Simulation summary

Q: What does r²SCAN give for InGa2AsPSb (Pmn21, no. 31) (2 + 2 superlattice) (remark: doubtful: the gap is so narrow that the bands may be inverted)?
A: The effective mass of electrons is 0.04 m₀.

Q: What does HSE give for ScNbO4 (P21212, no. 18)?
A: The cell volume per atom is 11.6 A^3/atom.

Q: What does r²SCAN give for Ti2Co4CuRh (P4/mmm, no. 123) (1 + 1 superlattice) (remark: doubtful)?
A: The compression modulus is 185 GPa.

Q: What does HSE give for Hf2GaB (R3m)?
A: The cell volume per atom is 17.7 A^3/atom.

Q: What does GGA-PBEsol give for Ca6SiGeO2 (P4/mmm) (2 + 2 superlattice)?
A: The calculated bandgap is 0.00 eV.
In experiments on Ca6SiGeO2 (alloy, Pnma), the band gap is 0.84 eV (diffuse reflectance).

Task: estimate the r²SCAN result for ScHf2P (Cmcm).
Answer: formation energy -0.83 eV per atom

Task: estimate the SevenNet-l3i5 (machine-learned potential) result for LaDyCo4B2C2 (Amm2, no. 38) (1 + 1 superlattice) (remark: not the ground state).
Answer: G_Hill 56.69 GPa, polycrystalline Young's modulus (Hill) 151.9 GPa, Hill-averaged Poisson ratio 0.340, polycrystalline P-wave velocity 5.447 km/s, transverse sound velocity vt of the polycrystalline aggregate 2.682 km/s and θD from elastic constants 388.6 K

Q: What does HISS give for Ta2Zn3Pt3 (Pmm2, no. 25) (1 + 1 superlattice)?
A: The calculated bandgap is 0.00 eV.

Q: What does DFT-LDA give for MgNbFe2 (Fm-3m, no. 225)?
A: The formation energy is 0.01 eV per atom.

Q: What does PET-OMat-S (machine-learned potential) give for Ba4Cu3Ag3 (P2/m, no. 10) (1 + 1 superlattice)?
A: The cell volume per atom is 32.1 A^3/atom.

Q: What does r²SCAN give for Ti6TaNb (P21/m) (2 + 2 superlattice)?
A: The crystal density is 6.677 g/cc, the average nearest-neighbor distance is 2.755 Å, the unit-cell edge length a is 5.253 Å, the b-axis length is 5.634 Å, the c is 9.430 Å and the cell angle beta (conventional cell) is 90.01 deg.

Task: estimate the HSE result for ZnCdGa2O5 (R3m, no. 160) (1 + 1 superlattice).
Answer: calculated bandgap 1.93 eV

Task: estimate the GGA-PBEsol result for TaMoMnGe (F-43m, no. 216).
Answer: formation energy -0.06 eV per atom

Task: estimate the PET-OMAD-S (machine-learned potential) result for LaAlTe2 (Pm, no. 6).
Answer: formation energy -1.00 eV per atom

Q: What does LAK give for NbAs2 (C2/m, no. 12)?
A: The cell volume per atom is 18.8 A^3/atom.
When it is measured, the volume is 18.01 Å³/atom (295 K, diffraction).

Q: What does r²SCAN give for Ru6Co4CuNi (P3m1, no. 156) (1 + 1 superlattice) (remark: doubtful: it includes the strain energy of another functional's geometry)?
A: The formation energy is 0.12 eV per atom.